First-principles data

Compound  Symmetry  Case  Functional  Atomic volume [Å3/atom]  measured
tetragonal GdSb2O4Cl  P4/mmm  -  GGA-PBEsol  15.4  -
Ag2HgGeSeTe3  P1  -  PET-OMat-S (machine-learned potential)  31.8  -
Ti2Ru2CoCuAl2  P-4m2  P-4m2 order with 67% unlike pairs  r²SCAN  13.3  -
Ga2InPAs2  P3m1  +1.5% biaxial strain in the (0001) plane  PET-OMAD-S (machine-learned potential)  24.2  -
KLi3H4Se4  P2  -  HSE  21.4  -
nitronium nitrate (N2O5)  P63/mmc  pressure: 1 GPa  HSE06+D3  11.5  N2O5 (P63/mmc) at ambient pressure: volume 11.89 Å³/atom (diffraction)
rhombohedral AgCu  R-3m  +0.75% [0001] uniaxial strain  MACE-MPA-0 (machine-learned potential)  15.3  -
MnGe2  I4/mcm  -  rVV10  15.2  -
monoclinic ordered Al0.5In0.5TaO4  Cm  -  GGA-PBEsol  13.1  -
rock-salt GaN  Fm-3m  -1.5% biaxial strain in the (110) plane  r²SCAN+rVV10  9.1  unstrained GaN (P63mc): volume 11.52 Å³/atom (diffraction)
rhombohedral PdCo3GeSi3  R3  -  r²SCAN-L  12.0  -
monoclinic Fe7Ni3  C2/m  -  GGA-PBEsol  10.8  -